KAsF6 (#149) was studied in r²SCAN+rVV10, where its V/N equals 16.4 A^3/atom. Experiment gives KAsF6 (R-3) a volume of 14.17 Å³/atom (291 K, diffraction).
Within DFT-r2SCAN, CaAu6Ge2 (#123) is found to have a flat-surface solar absorptance of 35 %, a quasi-static Q_LSPR (−ε1/ε2) at 633 nm of 0.37, a reflectance (633 nm) of 63 %, a visible light transmission (VLT) at 10 nm film thickness of 26 %, a 633 nm reflectivity contrast between light polarizations of 15 points and a ratio of the two largest principal plasma energies (smaller/larger) of 1.
NaHg2InO4 (#12) was studied in r²SCAN+rVV10 with independent particles and HSE06's gap, at 589 nm, where its birefringence at 589 nm (if below the direct band gap) equals 0.365 and its real part of the refractive index at 589 nm (provided the direct gap exceeds the photon energy) equals 2.20.
BeWO4 (#141) was studied in DFT-r2SCAN, where its calculated VBM–CBM gap equals 2.61 eV.
Within DD-r²SCANH with spin-orbit coupling, Cs3NaO (#194) is found to have a DD-r²SCANH Eg(min. direct) − Eg(fundamental) of 0.35 eV.
Within r²SCAN+rVV10, Rb2Ba2Pt (#166) is found to have a V/N of 59.3 A^3/atom.
Y2CF2 (#164) was studied in r²SCAN+rVV10, where its V/N equals 14.6 A^3/atom.
Within r²SCAN+rVV10, K2ZnSn (#63) is found to have a V/N of 34.6 A^3/atom.
HgZnF4 (#13) was studied in DFT-HSE06, where its calculated minimum vertical gap between the valence and conduction bands equals 3.97 eV.
Within DFT-r2SCAN, ZrCuGe (I4/mmm) is found to have an E_form of -0.64 eV/atom.
PdCl2 (#15) (temperature: 600, doping: 21) was studied in a constant relaxation time in r²SCAN with spin-orbit coupling, where its S (n-type, 10²¹ cm⁻³, 600 K, constant τ) equals -129 μV K⁻¹ and its CRTA Seebeck coefficient α at a p-type doping level of 10²¹ cm⁻³ and 600 K equals 186 μV K⁻¹.
Within DD-r²SCANH, KCa(CO3)F (P-6m2) is found to have a calculated VBM–CBM gap of 8.84 eV.